* ordered In₀.₄Al₀.₆As in I4̄m2, at 1 GPa: hybrid DFT (HSE06) theoretical band gap 1.8 eV
* ordered GaP₀.₅As₀.₅ in Cm: hybrid DFT (HSE06) theoretical band gap 1.7 eV; vs observed: GaP0.5As0.5 (alloy, F-43m): band gap = 2.0 eV (300 K)